Sr$_{2}$Ti$_{2}$O$_{5}$(211) surface (P4/mmm) | r2SCAN | ionization potential (IP) 2.72 eV
MoN$_{2}$ (Fd$\bar{3}$m) | r2SCAN | mass density 2.71 g/cm^3 | E$_{compound}$ − E$_{competing}$ phases 326 meV atom⁻¹ | atomization energy per atom 5.18 eV per atom
YSn$_{2}$(150) surface (Cmcm) | r2SCAN | E$_{vac}$ − E$_{F}$ 4.03 eV
Ti$_{3}$AlN (Cmcm), neutral N vacancy (V$_\text{N}$) | r2SCAN | total magnetic moment change ΔM upon vacancy formation 0.00 μB
Cu2MgSiTe4 (I-42m, no. 121) | derived from a search for surface states (r²SCAN+rVV10) | fraction of the bulk semilocal band gap retained at the surface 97 %
Ag$_{2}$CdGeS$_{4}$ (Pmn2$_{1}$) | r²SCAN+rVV10 | E$_{f}$ -0.43 eV per atom
Fe$_{47}$ZnGe$_{16}$ (I4/mmm) | r2SCAN | maximum local magnetic moment 2.76 μB | saturation magnetisation μ_0M_s 1.81 T | Fermi-level spin polarization magnitude 1 % | ferromagnetic stabilization energy relative to the lowest competing magnetic order 69 meV per magnetic atom
KC$_{8}$ (Fddd) | r2SCAN | elongation of the equilibrium morphology 1.03 | flatness of the equilibrium crystal shape 11.14 | dominant facet family's share of the equilibrium crystal shape (ECS) area 82 % | mean specific surface energy of the Wulff polyhedron 0.52 J/m2 | degree of sphericity of the equilibrium crystal habit 0.42
TiTaN(110) surface (P4/nmm) | r²SCAN+rVV10 | γ$_{surf}$ 2.35 J/m2
SrTi(PO4)2 (C2/c) | G0W0 from r²SCAN, before the exciton | one-shot GW bandgap before subtracting the exciton binding energy 5.55 eV
TlSrVO4 (P212121) | an estimate of Ce³⁺'s light (PBEsol ΔSCF and a learned potential's force constants, scaled to measurement) | estimated photon energy of 5d → 4f emission from trivalent cerium 2.58 eV
Ta$_{2}$NbC$_{2}$ (C2/c), interstitial P atom (P$_\text{i}$) | r2SCAN | binding energy (BE) of one additional P atom -0.50 eV | relaxation volume Ω$_{rel}$ of an interstitial phosphorus atom 13.8 Å3 | difference in total cell magnetic moment (with minus without one interstitial P atom) 0.00 μB
CdZnTe2 (P-4m2), interstitial Ag | r²SCAN+rVV10 | binding energy (BE) of one additional Ag atom -1.99 eV | relaxation volume Ω$_{rel}$ of an interstitial silver atom 17.9 Å3 | difference in total cell magnetic moment (with minus without one interstitial Ag atom) 0.00 μB
LaAuBi$_{2}$ (P4/nmm) | rev-vdW-DF2 | mass density 11.26 g/cm^3 | E$_{compound}$ − E$_{competing}$ phases 34 meV atom⁻¹ | Fermi-level density of states 0.40 per eV per atom
FeCo$_{4}$Ni$_{7}$(001) surface (P$\bar{1}$) | r2SCAN | E$_{vac}$ − E$_{F}$ 4.97 eV
Ti$_{3}$IrN(031) surface (Imma) | PBEsol | E$_{vac}$ − E$_{F}$ 4.15 eV
M'-type TmTaO$_{4}$ | r2SCAN | E$_{f}$ -3.61 eV per atom
Ir$_{2}$ZnSi(103) surface (P4/mmm) | r2SCAN | γ$_{surf}$ 1.63 J/m2
zircon-type ScVO4 (I41/amd) | r²SCAN+rVV10 | E$_{f}$ -3.18 eV per atom
Ni$_{25}$Si$_{9}$(01$\bar{1}$3) surface (P$\bar{3}$), spin polarization neglected | r2SCAN | γ$_{surf}$ 2.32 J/m2
Li$_{2}$CdSiTe$_{4}$ (I$\bar{4}$2m) | HSE06+D3 | average volume per atom 28.2 Å³ per atom
ErTl$_{2}$ (Cmmm) | r2SCAN | rigidity modulus 28 GPa | Young's modulus 73 GPa
defect chalcopyrite HgGa2Se4 (I-4) | r2SCAN | bulk modulus B$_{0}$ 38 GPa [measured: bulk modulus = 39 GPa (powder, high-pressure XRD to 13.2 GPa in methanol-ethanol)]
TaNi5Cu2 (I4/mmm) | r2SCAN | magnetic moment per atom 0.00 μB per atom
alpha-Li$_{3}$AlH$_{6}$ | HSE06 | calculated E$_{g}$^dir 4.91 eV
V$_{4}$AlSnC$_{2}$(0001) surface (P$\bar{6}$m2) | BEEF-vdW, on RPBE's structures | adsorption energy ΔE_H calculated with the BEEF-vdW functional -0.41 eV | ΔE_OH* (BEEF-vdW) -0.75 eV | BEEF-vdW adsorption energy of H relative to that of OH 0.34 eV
Rh$_{2}$Pd$_{3}$(0001) surface (R$\bar{3}$m) | r2SCAN | DFT-r2SCAN OH adsorption energy 0.54 eV
Ag$_{3}$PSe$_{4}$ (Pmn2$_{1}$) | r2SCAN (remark: no self-trapped carrier was found) | E$_{ST}$ (hole) 0.00 eV
Ni4ScSb3O12 (P1), (001) surface | r²SCAN+U+rVV10 (remark: may be polar) | γ$_{surf}$ 1.33 J/m2
LuBiO$_{4}$ (P4/nbm) | HSE06 | E$_{f}$ -1.97 eV per atom
Nd$_{8}$YCr$_{7}$O$_{24}$ (P$\bar{1}$) | r²SCAN+U (remark: 4f moments left out) | maximum local magnetic moment 2.41 μB | saturation magnetisation μ_0M_s 0.07 T | ferromagnetic stabilization energy relative to the lowest competing magnetic order -30 meV per magnetic atom
Li$_{3}$Ni$_{4}$SbO$_{8}$ (P$\bar{1}$) | r²SCAN+U | mass density 5.70 g/cm^3 | E$_{compound}$ − E$_{competing}$ phases 36 meV atom⁻¹